wurtzite AlN in P63mc (+2.4% uniaxial strain along [0001]) was studied in PBEsol, where its calculated E_g^dir equals 4.089 eV. When unstrained AlN (P63mc) is measured, the band gap is 6.28 eV.
orthorhombic perovskite magnesium metagermanate was studied in HSE06@PBE, where its calculated E_g^dir equals 4.687 eV. In experiments on MgGeO3 (Pbca), the optical gap is 5.68 eV (polycrystal, 295 K, diffuse reflectance).
Within PBEsol, BaHf2O6Pb in P4/mmm is found to have a calculated E_g^dir of 3.671 eV.
boron subphosphide (B6P) in R-3m was studied in WC, where its calculated E_g^dir equals 2.385 eV.
AgLi2CuS2 in P-6m2 was studied in LDA, where its calculated E_g^dir equals 0.184 eV.
Within HSE06@PBE, boron nitride (BN) in P-6m2 ((0001) biaxial strain, ε = +1%) is found to have a calculated E_g^dir of 5.750 eV. Experiment gives BN (hexagonal (h-BN), P63/mmc) a smallest direct gap of 6.45 eV (film, doped, 300 K, photocurrent excitation spectroscopy).
Within LAK, Ge3Hf2O10 in C2/m is found to have a calculated E_g^dir of 2.409 eV.
In5BN6 in P3m1 was studied in HSEsol, where its calculated E_g^dir equals 0.734 eV.
chalcopyrite silver indium sulfide was studied in PBE, where its calculated E_g^dir equals 0.401 eV. In the lab, it shows a band gap of 1.9 eV (chalcopyrite).
Br3Cl3Cs2Tl2 in Fmm2 (+0.8% [010] uniaxial strain) was studied in r²SCAN, where its calculated E_g^dir equals 1.533 eV.
Within HSE06@PBE, cubic perovskite potassium niobate is found to have a calculated E_g^dir of 4.026 eV.
Within PBE0, ordered Sn0.75Ge0.25O2 in I-42m (pressure: 5 GPa) is found to have a calculated E_g^dir of 3.749 eV.